{"formula": "galena (lead(II) sulfide)", "sg": "Fm-3m", "case": "geometry: r2SCAN-rVV10", "xc": "DD-RSH-CAM", "remark": "without spin–orbit coupling, which may invert its bands", "theoretical E_gap [eV]": 0.57, "experimental value": "band gap = 0.41 eV (powder, diffuse reflectance)"}